Calculated properties

Li6Rh4Pt8Ge3Si3 [C2/m] by r2SCAN+rVV10 -> cell volume per atom 12.9 Å^3/atom
O$_{7}$Si$_{3}$Sr [P2$_{1}$] by HSE -> cell volume per atom 14.8 Å^3/atom
AsNi$_{2}$Si [P2$_{1}$/m] by r²SCAN -> cell volume per atom 13.2 Å^3/atom
MoO$_{6}$TaTh [P2$_{1}$/c] by r2SCAN+U+rVV10 -> cell volume per atom 13.2 Å^3/atom
GePt [P2$_{1}$3] by r²SCAN -> cell volume per atom 16.5 Å^3/atom [lab value: GePt (Pnma): volume = 16.14 Å³/atom (diffraction)]
Au$_{2}$HfMgO$_{4}$ [C2/c] by r²SCAN -> cell volume per atom 13.5 Å^3/atom
BaO$_{3}$Pt [Pm-3m] by r²SCAN -> cell volume per atom 13.5 Å^3/atom
RhMoTe4 [Pmn21] by r2SCAN+D4 -> cell volume per atom 25.9 Å^3/atom
As$_{2}$Mg$_{2}$O$_{7}$ [P2$_{1}$/c] by DFT-LDA -> cell volume per atom 11.0 Å^3/atom [lab value: As2Mg2O7 (C2/m): volume = 11.77 Å³/atom (diffraction)]
ZrZn4 [Fm-3m] by revTPSS -> cell volume per atom 15.2 Å^3/atom
KBaMgMn2As3 [P4/nmm] by r2SCAN+rVV10 -> cell volume per atom 24.2 Å^3/atom
Sr2PaN3 [Fddd] by r²SCAN -> cell volume per atom 17.3 Å^3/atom
Ca$_{3}$Lu$_{2}$Nb$_{2}$O$_{12}$Yb [P1] by r²SCAN -> cell volume per atom 12.8 Å^3/atom
PtTi$_{5}$Zn$_{2}$ [P-4m2] by r²SCAN -> cell volume per atom 15.6 Å^3/atom
NiPt$_{2}$Rh [P4/mmm] by r²SCAN -> cell volume per atom 13.9 Å^3/atom
NbNi$_{4}$Pd$_{4}$Sn$_{8}$Zr$_{7}$ [Imm2] by r²SCAN -> cell volume per atom 20.1 Å^3/atom